DFT results

Calculations on trigonal VSiC$_{2}$ in P3m1 with DFT (PBE) yield a DOS within ~0.2 eV of E$_{F}$ of 0.437 states/eV per atom.

With DFT (PBEsol), we obtain for cubic MnPd$_{2}$As in Fm$\bar{3}$m a DOS within ~0.2 eV of E$_{F}$ of 0.380 states/eV per atom, a ⟨v$_{F}$⟩ of 5.539 10⁵ m/s, a spin polarization P close to the Fermi level of 10.79 % and a largest local magnetic moment (spin contribution) of 3.853 Bohr magnetons.

With DFT (PBEsol), we obtain for hexagonal IrCo in P6$_{3}$/mmc (remark: not the ground state) a DOS within ~0.2 eV of E$_{F}$ of 1.389 states/eV per atom, a ⟨v$_{F}$⟩ of 3.090 10⁵ m/s, a spin polarization P close to the Fermi level of -17.33 % and a largest local magnetic moment (spin contribution) of 1.738 Bohr magnetons.

With DFT (PBE), we obtain for Ba2Ru2N3F3 in Fmm2 (+1.6% uniaxial strain along [100]) a DOS within ~0.2 eV of E$_{F}$ of 0.188 states/eV per atom, a strain-induced change in total energy of 0.776 meV/atom and a σ$_{uniaxial}$ (tensile > 0) of 0.772 GPa.

With LAK, we obtain for cubic Zn$_{2}$CdPb in F$\bar{4}$3m (remark: doubtful) a DOS within ~0.2 eV of E$_{F}$ of 0.419 states/eV per atom.

Calculations on tetragonal BaTi$_{3}$O$_{6}$ in P4/mmm with RPBE yield a DOS within ~0.2 eV of E$_{F}$ of 0.344 states/eV per atom, a spin polarization P close to the Fermi level of 56.59 % and a largest local magnetic moment (spin contribution) of 1.544 Bohr magnetons.

With WC+SOC, we obtain for cubic Li$_{3}$Cu in Pm$\bar{3}$m a DOS within ~0.2 eV of E$_{F}$ of 0.369 states/eV per atom.

With DFT (PBEsol), we obtain for a sheet of TaWSe4 a DOS within ~0.2 eV of E$_{F}$ of 0.559 states/eV per atom.

With WC, we obtain for cubic BiSb in Fm$\bar{3}$m (remark: doubtful) a DOS within ~0.2 eV of E$_{F}$ of 0.169 states/eV per atom.

Calculations on W2TiSi3 in Cm with DFT (PBEsol) yield a DOS within ~0.2 eV of E$_{F}$ of 0.381 states/eV per atom.

Calculations on tetragonal Pb$_{2}$CuCdO$_{4}$ in P4/mmm (under 1.5 GPa) with LDA+U yield a DOS within ~0.2 eV of E$_{F}$ of 0.104 states/eV per atom.

Calculations on B27 FeB with DFT (PBEsol) yield a DOS within ~0.2 eV of E$_{F}$ of 0.810 states/eV per atom, a spin polarization P close to the Fermi level of -72.82 % and a largest local magnetic moment (spin contribution) of 1.225 Bohr magnetons. Experiment gives FeB (Pnma) an ordered moment of 1.1 μB (for Fe, 4 K, magnetisation).

Calculations on orthorhombic YRe$_{2}$SiC in Cmcm ((001) biaxial strain, ε$_{∥}$ = +2%, ε$_{⊥}$ = 0) with DFT (PBE) yield a DOS within ~0.2 eV of E$_{F}$ of 0.487 states/eV per atom, a strain-induced change in total energy of 17.23 meV/atom and an average in-plane normal stress (+ tensile, − compressive) of 8.482 GPa.

Calculations on orthorhombic MnFe$_{2}$Co in Immm with PW91 yield a DOS within ~0.2 eV of E$_{F}$ of 0.946 states/eV per atom, a ⟨v$_{F}$⟩ of 2.997 10⁵ m/s, a spin polarization P close to the Fermi level of 24.63 % and a largest local magnetic moment (spin contribution) of 2.123 Bohr magnetons.

Calculations on a nanosheet of NbWSe$_{4}$ (using the NbWS$_{4}$ cell parameters) with DFT (PBEsol) yield a DOS within ~0.2 eV of E$_{F}$ of 0.657 states/eV per atom.

With DFT (PBE), we obtain for NiAs-type TiS a DOS within ~0.2 eV of E$_{F}$ of 0.624 states/eV per atom and a ⟨v$_{F}$⟩ of 2.650 10⁵ m/s.

With DFT (PBEsol), we obtain for Hf4Al2CN in P-3m1 (+0.5% biaxial strain in the (0001) plane) a DOS within ~0.2 eV of E$_{F}$ of 0.360 states/eV per atom, a strain-induced change in total energy of 0.700 meV/atom and an average in-plane normal stress (+ tensile, − compressive) of 1.338 GPa.

With DFT (r2SCAN), we obtain for cubic InCoO$_{3}$ in Pm$\bar{3}$m a DOS within ~0.2 eV of E$_{F}$ of 0.274 states/eV per atom and a largest local magnetic moment (spin contribution) of 0.001 Bohr magnetons.

With AM05, we obtain for Li4In2GaSb in R-3m a DOS within ~0.2 eV of E$_{F}$ of 0.314 states/eV per atom.

With DFT (LDA), we obtain for ScZr3Si4 in Imm2 (+2% biaxial strain in the (001) plane) a DOS within ~0.2 eV of E$_{F}$ of 0.494 states/eV per atom.

With optB86b-vdW, we obtain for tetragonal LaMoN$_{3}$ in P4mm a DOS within ~0.2 eV of E$_{F}$ of 0.098 states/eV per atom.

Calculations on RuNiGe4 in R-3m with SCAN yield a DOS within ~0.2 eV of E$_{F}$ of 0.484 states/eV per atom.

Calculations on rhombohedral HgPtO$_{2}$ in R$\bar{3}$m with DFT (PBE) yield a DOS within ~0.2 eV of E$_{F}$ of 0.848 states/eV per atom and a ⟨v$_{F}$⟩ of 3.585 10⁵ m/s.

Calculations on W2Mo in P-3m1 (+1.5% biaxial strain in the (0001) plane) with DFT (PBEsol) yield a DOS within ~0.2 eV of E$_{F}$ of 0.507 states/eV per atom, a ⟨v$_{F}$⟩ of 7.615 10⁵ m/s, a strain-induced change in total energy of 11.37 meV/atom and an average in-plane normal stress (+ tensile, − compressive) of 7.827 GPa.